First-principles data

tetragonal Sr2PH (P4/mmm) / DFT (PBEsol) / density of electronic states g(E) within roughly 0.2 eV on either side of the Fermi level: 0.060 states/eV per atom
tetragonal Ge3In2O6 (I4/mmm) / AM05 (remark: doubtful: it includes the strain energy of another functional's geometry) / formation energy per atom: -0.86 eV atom⁻¹
AgTaO3 (R-3c), +1.5% uniaxial strain along [0001], other dimensions held / DFT (PBEsol) (remark: without LO-TO splitting) / maximum zone-center phonon frequency (no LO-TO splitting): 888 1/cm
TiHf2Si6 (C222) / DFT (PBE) / formation energy per atom: -0.50 eV atom⁻¹
monoclinic HfTa3Si4 (Pm) / DFT (PBE) / formation energy per atom: -0.50 eV atom⁻¹
monoclinic NaLiAl2O4 (C2/m), +1.2% shear deformation between [001] and [010] / SevenNet-l3i5+D3(BJ) (machine-learned potential) (remark: without LO-TO splitting) / maximum zone-center phonon frequency (no LO-TO splitting): 687 1/cm
Ni2SSe (P3m1) / DFT (PBEsol) / D_calc: 5.710 g/cm3 / average nearest-neighbour interatomic distance: 2.175 Å / lattice parameter a: 3.627 Å / lattice constant c: 5.831 Å / mean bond length between the Ni site and its 4 nearest neighbours: 2.221 Å
BaCo2AsPO8 (R3), -3% biaxial strain in the (0001) plane, other dimensions held / DFT (PBE) / average nearest-neighbour interatomic distance: 1.785 Å / minimum distance from Co to its nearest neighbors: 2.037 Å / longest Co–X distance (X = first-shell neighbor): 2.085 Å
cubic ordered CdS0.75Se0.25 (P-43m) / Stillinger-Weber (force field) / atomic volume: 25.5 Å3/atom
In6N5As (Cm) / PET-MAD-S 1.6 (machine-learned potential) / Debye temperature from elastic wave velocities: 331.2 K
trigonal Ge2Al2Te5 (P-3m1) / DFT-LDA (remark: doubtful) / density of electronic states g(E) within roughly 0.2 eV on either side of the Fermi level: 0.145 states/eV per atom
CsPtNiF6 (Imma) / PBE+U / lattice parameter a: 7.288 Å / b: 8.254 Å / lattice constant c: 10.32 Å
cubic ordered Sr0.5Ca0.5 (Pm-3m) / DFT (PBEsol) / D_calc: 2.332 g/cm3 / average nearest-neighbour interatomic distance: 3.894 Å / lattice parameter a: 4.497 Å / closest interatomic contact involving calcium: 3.894 Å
2H-tungsten disulphide (P63/mmc) / DFT (PBE) / calculated minimum vertical band gap: 1.797 eV; vs expt.: smallest direct gap 1.97 eV (spectroscopic ellipsometry)
TaCu (P4/mmm) / DFT (PBEsol) / Debye temperature from elastic wave velocities: 289.9 K
hexagonal CuGaO2 (copper(I) gallium oxide) (P-6m2) / DFT (PBEsol) / atomic volume: 11.3 Å3/atom; vs expt.: CuGaO2 (R-3m): volume 11.32 Å³/atom (diffraction)
trigonal InB2AlN4 (P3m1) / PET-OMAD-S (machine-learned potential) / bulk modulus B_0: 219 GPa
trigonal ordered Sn0.25Si0.75 (P3m1) / PET-MAD-S 1.6 (machine-learned potential) / bulk modulus B_0: 72 GPa
Ag3NbSe4 (P-43m) / PBE+D3(BJ)-ATM / formation energy per atom: -0.31 eV atom⁻¹
hcp Re (P63/mmc) / DFT (PBEsol) / lattice parameter a: 2.751 Å / lattice constant c: 4.442 Å / D_calc: 21.24 g/cm3 / average nearest-neighbour interatomic distance: 2.730 Å; vs expt.: a = 2.76, c = 4.458 Å (293 K), density 21.03 g/cm³ (293 K)
hexagonal HfV4C3 (P63/mmc), under uniaxial strain of +1% in the [0001] direction / r2SCAN meta-GGA / lattice parameter a: 2.936 Å / lattice constant c: 24.09 Å / D_calc: 7.723 g/cm3 / average nearest-neighbour interatomic distance: 2.152 Å / minimum distance from C to its nearest neighbors: 2.002 Å / longest C–X distance (X = first-shell neighbor): 2.097 Å
Hf3Ge3N8 (R3) / vdW-DF-C09 / formation energy per atom: -0.96 eV atom⁻¹
orthorhombic W2MoO9 (Cmmm), under uniaxial strain of +1% in the [010] direction / DFT (PBE) / energy difference ΔE with respect to the unstrained lattice: 1.623 meV per atom / uniaxial stress (tension positive): 3.343 GPa
GeSe (germanium monoselenide), ultrathin sheet, biaxial in-plane strain ε = -1.5% / HSE06 hybrid DFT / E_vac − E_VBM: 4.14 eV